GaSb₃Se₄Te₂ (R3m, rhombohedral), biaxial ε∥ = -0.8%, (0001) plane / BEEF-vdW / volume per atom: 30.0 Å^3/atom
SrCaPtZn (F4̄3m, cubic) / HSE06 / volume per atom: 24.9 Å^3/atom
HfCo₃Al₂ (P4/mmm, tetragonal) / SevenNet-0 (machine-learned potential) / volume per atom: 13.0 Å^3/atom
6H-ZnS, external pressure of 4.5 GPa / LDA / volume per atom: 17.9 Å^3/atom; vs measured: ZnS (8-layer polytype, P63mc) at ambient pressure: volume = 19.71 Å³/atom (diffraction)
Mg₃Pt₂ZnSi₂ (P3m1, trigonal) / LDA / volume per atom: 15.8 Å^3/atom
Hf₂ZrTi₃N₆ (C2/m, monoclinic), uniaxial strain ε = +1.6% along [100] / r2SCAN+SOC / volume per atom: 10.7 Å^3/atom
SrHfV₂O₈ (C2/m, monoclinic), uniaxial strain ε = +0.75% along [001] / vdW-DF2 / volume per atom: 16.3 Å^3/atom
dolomite-type BaB₂SnO₆ / r²SCAN / volume per atom: 12.9 Å^3/atom